Within r²SCAN, YScAuAg in F-43m is found to have an electronic density of states near the Fermi level (within about 0.4 eV) of 0.745 states/eV per atom.

Within r²SCAN, a neutral Si vacancy (site 1 of 3) in Ca2CoPt3Si4 in P-4m2 (30-atom cell) is found to have an electronic density of states near the Fermi level (within about 0.4 eV) of 0.465 states/eV per atom, a spin polarization near the Fermi level of 2.40 % and a highest spin magnetic moment among all atomic sites of 1.043 μB.

Ca3Au4Zn7 in P-1 was studied in r2SCAN+SOC, where its electronic density of states near the Fermi level (within about 0.4 eV) equals 0.378 states/eV per atom.

Within HSE, a neutral niobium self-interstitial in NbWIrO9 in P3 (36-atom simulation cell) is found to have an electronic density of states near the Fermi level (within about 0.4 eV) of 0.195 states/eV per atom.

Within GGA-PBEsol, Y2Ni4GaGe3 in P-4m2 is found to have an electronic density of states near the Fermi level (within about 0.4 eV) of 0.598 states/eV per atom.

A neutral Pt vacancy in PtSSe in P-3m1 (24-atom cell) was studied in r2SCAN+D3(BJ), where its electronic density of states near the Fermi level (within about 0.4 eV) equals 0.228 states/eV per atom.

A neutral vacancy on the niobium sublattice in HfTaNb in P3m1 (27-atom simulation cell) was studied in rMS-RPBEl, where its electronic density of states near the Fermi level (within about 0.4 eV) equals 1.222 states/eV per atom.

An arsenic dopant on a selenium site (site 1 of 4) in SnPt3Se8 in P-3m1 (1 out of 32) was studied in LDA, where its electronic density of states near the Fermi level (within about 0.4 eV) equals 0.195 states/eV per atom.

Within r²SCAN, Ba2LaPd4Sn3 in C222 is found to have an electronic density of states near the Fermi level (within about 0.4 eV) of 0.584 states/eV per atom.

Within AM05, a sulfur dopant on a nitrogen site (next to 6 W) in W2MoN3 in P-6m2 (1 out of 12) is found to have an electronic density of states near the Fermi level (within about 0.4 eV) of 0.522 states/eV per atom.

Within GGA-PBEsol, neutral antisite copper on the antimony sublattice in EuCuSb in P6_3/mmc (24-atom simulation cell) (remark: doubtful: the average over energy may be far from the value at the Fermi level itself, and can even change the other way) is found to have an electronic density of states near the Fermi level (within about 0.4 eV) of 2.252 states/eV per atom and a spin polarization near the Fermi level of 90.59 %.

An aluminum dopant on a silicon site (next to 6 Pd and 3 Zr) in ZrPdSi in P31m (1 out of 9) was studied in HSEsol, where its electronic density of states near the Fermi level (within about 0.4 eV) equals 0.362 states/eV per atom.

Nb13Rh3 in Amm2 was studied in r2SCAN+D3(BJ)-ATM, where its electronic density of states near the Fermi level (within about 0.4 eV) equals 0.788 states/eV per atom.

Ag substituting for Ir (6-fold site) in Sc4Ir7Ge6 in Im-3m (14.3% Ag) was studied in GGA-PBEsol, where its electronic density of states near the Fermi level (within about 0.4 eV) equals 0.407 states/eV per atom.

An iridium dopant on a germanium site (site 1 of 2) in Pt2Ge in P31m (1 out of 9) was studied in rev-vdW-DF2, where its electronic density of states near the Fermi level (within about 0.4 eV) equals 0.526 states/eV per atom.

A tungsten dopant on a titanium site (site 3 of 3) in Ti5B6 in Cmmm (1 out of 20) was studied in r2SCAN+SOC (remark: doubtful: the average over energy may be far from the value at the Fermi level itself, and can even change the other way), where its electronic density of states near the Fermi level (within about 0.4 eV) equals 0.393 states/eV per atom.

Within r²SCAN, an antimony dopant on a niobium site in Ba3Nb2S7 in I4/mmm (1 out of 4) is found to have an electronic density of states near the Fermi level (within about 0.4 eV) of 0.310 states/eV per atom.

Within BEEF-vdW, ZrNbBi in Fmmm is found to have an electronic density of states near the Fermi level (within about 0.4 eV) of 0.605 states/eV per atom.

Within rMS-RPBEl, FeAl in Pm-3m is found to have an electronic density of states near the Fermi level (within about 0.4 eV) of 1.077 states/eV per atom, a spin polarization near the Fermi level of -68.65 % and a highest spin magnetic moment among all atomic sites of 0.659 μB. In the lab, it shows an ordered moment of 0 μB (for Fe).

Within r2SCAN-L, a neutral Al interstitial in SrMgAl3 in I-4m2 (45-atom cell) is found to have an electronic density of states near the Fermi level (within about 0.4 eV) of 0.314 states/eV per atom.

Within HISS, a neutral carbon interstitial defect in La2ScPt4Ga3 in P-4m2 (30-atom simulation cell) is found to have an electronic density of states near the Fermi level (within about 0.4 eV) of 0.434 states/eV per atom.

Within vdW-DF2, a neutral vacancy on the aluminum sublattice (9-fold site) in Ir2Cu3Al3 in P3m1 (32-atom simulation cell) is found to have an electronic density of states near the Fermi level (within about 0.4 eV) of 0.349 states/eV per atom.

Within r²SCAN, a gallium dopant on an iron site in Fe3Sn in P6_3/mmc (1 out of 18) is found to have an electronic density of states near the Fermi level (within about 0.4 eV) of 0.520 states/eV per atom, a spin polarization near the Fermi level of -36.11 %, a total spin moment per cell of 43.07 μB and a highest spin magnetic moment among all atomic sites of 2.657 μB.

A neutral vacancy on the gallium sublattice (site 2 of 2) in MgRh4ZnGa2 in P4/mmm (32-atom simulation cell) was studied in rev-vdW-DF2, where its electronic density of states near the Fermi level (within about 0.4 eV) equals 0.494 states/eV per atom.

Within rMS-RPBEl, SrWGaO5 in C2/c is found to have an electronic density of states near the Fermi level (within about 0.4 eV) of 0.339 states/eV per atom.

Within r²SCAN, Mo3Si4 in I4/mmm is found to have an electronic density of states near the Fermi level (within about 0.4 eV) of 0.249 states/eV per atom.

Nb8TaIr23 in P4/mmm was studied in r2SCAN+SOC, where its electronic density of states near the Fermi level (within about 0.4 eV) equals 0.437 states/eV per atom.

Within LAK, AgAl6 in I4/mmm is found to have an electronic density of states near the Fermi level (within about 0.4 eV) of 0.294 states/eV per atom.

Within WC, BaAlGe in P63/mmc is found to have an electronic density of states near the Fermi level (within about 0.4 eV) of 0.512 states/eV per atom.

Within r2SCAN+rVV10, ScNi2P2 in P-3m1 is found to have an electronic density of states near the Fermi level (within about 0.4 eV) of 0.683 states/eV per atom.

A gallium dopant on a hafnium site in HfSi2 in C2/c (1 out of 10) was studied in HSE, where its electronic density of states near the Fermi level (within about 0.4 eV) equals 0.221 states/eV per atom.

Ba substituting for K (site 1 of 2) in K3Ta2PbO9 in P-3m1 (1 in 6) was studied in HSE12, where its electronic density of states near the Fermi level (within about 0.4 eV) equals 0.303 states/eV per atom.